NaHf<sub>4</sub>Cu<sub>2</sub>Si<sub>4</sub>As<sub>2</sub>Te<sub>2</sub>Cl [I4/mmm]
functional: r2SCAN+rVV10
total magnetic moment per atom: 0.00 Bohr magnetons per atom

ZrPdAu [Pnma]
functional: r2SCAN
cell volume per atom: 17.9 Å^3/atom

Mg₁₀Zn₅RuF₃₂ [Pmmm, orthorhombic]
functional: HSE06
theoretical E<sub>gap</sub> with SO coupling: 3.13 eV

Zn<sub>3</sub>BeO<sub>4</sub> [Cm]
functional: HSE06
cell volume per atom: 10.5 Å^3/atom

CaMg<sub>2</sub>Zr<sub>3</sub>N<sub>6</sub> [Fddd]
functional: r2SCAN
bulk elastic modulus: 189 GPa

Rh<sub>2</sub>In<sub>3</sub>Sb [Fmm2]
functional: r2SCAN
G: 45 GPa
E: 118 GPa

Sn3GeSe4 [Pm]
functional: HSE06
theoretical minimum direct band gap: 1.28 eV
theoretical E<sub>gap</sub> with SO coupling: 1.02 eV

Lu<sub>3</sub>AlC<sub>3</sub> [Pnma]
functional: r2SCANh
theoretical minimum direct band gap: 0.60 eV
theoretical E<sub>gap</sub> with SO coupling: 0.56 eV
mass density: 9.67 g cm⁻³

Li<sub>2</sub>NdCuOSeS [Pmmn], nitrogen atom occupying an oxygen lattice site
functional: the study of a defect (r2SCAN+rVV10, against HSE06's band edges)
formation energy of the defect with the Fermi level at mid-gap, under growth conditions that favour it: 2.16 eV

Li<sub>2</sub>SiTeS<sub>2</sub>(100) slab [Cmc2<sub>1</sub>], against: water
functional: band alignment (HSE06, as a correction to r2SCAN+rVV10)
remark: about 0.6 eV more on a face of like energy
HSE06 driving force for water oxidation at pH 7: 0.73 eV

VNi3 [Cmcm]
functional: r2SCAN
G: 96 GPa
E: 254 GPa

Zr2Si3S [Cmcm]
functional: r2SCAN
cell volume per atom: 17.0 Å^3/atom

Tl<sub>2</sub>YSb<sub>4</sub>O<sub>12</sub>Cl [P-31c]
functional: r2SCAN+rVV10
enthalpy of formation: -1.82 eV atom⁻¹

Ca<sub>2</sub>As [I4/mmm]
functional: r2SCAN+rVV10
cell volume per atom: 26.9 Å^3/atom

Hf<sub>2</sub>V<sub>2</sub>WO<sub>12</sub>(010) slab [Pbcn], on: cation
functional: r2SCAN
adsorption energy E<sub>ads</sub> of H<sub>2</sub>O on a surface metal or metalloid cation: -1.18 eV
adsorption energy E<sub>ads</sub> of NH<sub>3</sub> on a surface metal or metalloid cation: -1.53 eV
cation-site adsorption energy of H<sub>2</sub>O relative to that of NH<sub>3</sub>: 0.35 eV

IrOsSbTeSeS [Pc]
functional: HSE06
theoretical energy band gap: 0.81 eV

Nb3Te4 [P63/m]
functional: r2SCAN
bulk elastic modulus: 62 GPa
lab value: bulk modulus 70 GPa (synchrotron powder X-ray diffraction in a diamond anvil cell)

titanium monoboride [P6<sub>3</sub>/mmc]
functional: r2SCAN
mass density: 4.41 g cm⁻³
cohesive energy of the solid: 6.24 eV atom⁻¹
density of states at the Fermi energy: 0.428 per eV per atom
lab value: TiB (Pnma): cohesive energy 279 kcal/mol (298 K); TiB (orthorhombic, Pnma): density 4.56 g/cm³ (theoretical (X-ray) density)

NaZr<sub>2</sub>N<sub>3</sub> [I4/mmm]
functional: r2SCAN
enthalpy of formation: -1.51 eV atom⁻¹

Cs<sub>4</sub>KSnWO<sub>3</sub>F<sub>9</sub>(011) slab [Pm]
functional: r2SCAN
surface energy γ: 0.22 J/m2

Sc<sub>2</sub>SbSe<sub>2</sub> [R-3m]
functional: r2SCAN+rVV10
cell volume per atom: 25.8 Å^3/atom

La₂TbAu₂As₄ [#8], neutral missing Tb atom, Tb-rich
functional: r2SCAN
defect formation enthalpy ΔH<sub>f</sub>: 5.71 eV

β′-YMg<sub>7</sub>
functional: r2SCAN
total magnetic moment per atom: 0.00 Bohr magnetons per atom

indium(II) sulfide [Pnnm]
functional: r2SCAN
theoretical energy band gap: 1.83 eV
lab value: band gap 1.9 eV (orthorhombic)

β-gadolinium molybdate(201) slab [P-42<sub>1</sub>m]
functional: r2SCAN
ΔE_H* (anion site): 0.51 eV

wurtzite AlAs [P63mc], interstitial H
functional: r2SCAN+rVV10, against HSE06's band edges
donor level below the CBM: 1.54 eV
acceptor level above the VBM: 0.87 eV
depth of the defect's deepest level from the nearer band edge: 0.87 eV
E<sub>f</sub>(H_i⁺, E<sub>F</sub> = E<sub>VBM</sub>): 1.29 eV

tricalcium dinitride [C2/m]
functional: HSE06
theoretical energy band gap: 2.07 eV
lab value: Ca3N2 (α, anti-bixbyite, Ia-3): band gap 1.55 eV

Ta<sub>4</sub>N<sub>3</sub> [R-3m]
functional: r2SCAN
cell volume per atom: 11.8 Å^3/atom

MnFeSb [F-43m]
functional: r2SCAN
G: 50 GPa
E: 126 GPa

Hf<sub>2</sub>ZrAlN(130) slab [Cmcm]
functional: the study of adsorption in BEEF-vdW (on RPBE's structures)
standard deviation of the oxygen adsorption energy over the BEEF-vdW ensemble: 0.28 eV

NiGa<sub>2</sub>Se<sub>4</sub> [P-3m1]
functional: r2SCAN+rVV10
G: 23 GPa
E: 59 GPa

Mg<sub>2</sub>CoNiIr<sub>2</sub> [Ama2]
functional: r2SCAN
largest local moment: 1.81 μB
μ_0M_s: 0.00 T
magnitude of the spin polarization at the Fermi level: 0.00 %
energy change from FM to the most stable non-FM ordering: -30 meV per magnetic atom